rev-vdW-DF2 run on Sn6Ge5Si (P1), neutral germanium vacancy defect (v_Ge) (site 4 of 5), 24-atom cell finished: density of states within about 0.4 eV of the Fermi energy = 0.225 states/eV per atom
PBE run on NaLiI6O16 (P-4) finished: cell volume per atom = 16 Å³ per atom
HSEsol run on NaLiH4N2 (Fdd2), (010) surface, 6.3 Å film finished: calculated lowest direct bandgap = 3.466 eV
PBE run on LiPSe2 (Cc) finished: bulk elastic modulus = 19 GPa
PBEsol run on MgHgSi2S6 (R3) finished: cell volume per atom = 18 Å³ per atom
HSE06+D3(BJ)-ATM run on ordered Sn0.5Si0.5O2(100) surface (P-421m), 9.1 Å film finished: calculated lowest direct bandgap = 3.614 eV
HSE06@PBE run on ilmenite-type MgGeO3 (R-3), (11-20) surface, 9.8 Å film finished: calculated lowest direct bandgap = 4.525 eV; vs experiment: bulk MgGeO3 (Pbca): optical gap = 5.68 eV (polycrystal, 295 K, diffuse reflectance)
PBEsol run on rock-salt PbTe(001) surface, 12.9 Å film finished: mean distance to the closest neighbouring atom = 3.053 Å, extent of the slab's atomic coordinates along the surface normal = 9.735 Å, shortest interatomic distance = 3.034 Å
revPBE run on ordered Hf0.5Ti0.5S2(010) surface (Pc), 12.4 Å film (remark: doubtful: it includes the strain energy of another functional's geometry) finished: surface energy γ = 0.6 J m⁻²
r2SCAN run on MoSi2C3 (P3m1) finished: a = 3.102 Å, c lattice constant = 16.02 Å
WC run on ordered Hf0.5Zr0.5O2(010) surface (Cmmm), 6.9 Å film finished: ionization potential = 7.3 eV
PBEsol run on hexagonal close-packed Ni(10-10) surface, 4.2 Å film finished: mean distance to the closest neighbouring atom = 2.385 Å, extent of the slab's atomic coordinates along the surface normal = 2.476 Å, shortest interatomic distance = 2.385 Å
r2SCAN run on WVSe2Te2 (P-6m2) finished: density of states within about 0.4 eV of the Fermi energy = 0.156 states/eV per atom, spin polarisation of the electronic states near the Fermi level = -18.09 %, largest atomic spin magnetic moment = 1.167 μB
MACE-MPA-0 (machine-learned potential) run on Ta2WRu (P4/mmm) finished: bulk elastic modulus = 285 GPa
PBE run on WPt(001) surface (Pmma), 15.0 Å film finished: density of states within about 0.2 eV of the Fermi energy = 0.763 states/eV per atom
PBE run on AuCuSn8 (C222), (010) surface, 17.7 Å film finished: density of states within about 0.2 eV of the Fermi energy = 0.514 states/eV per atom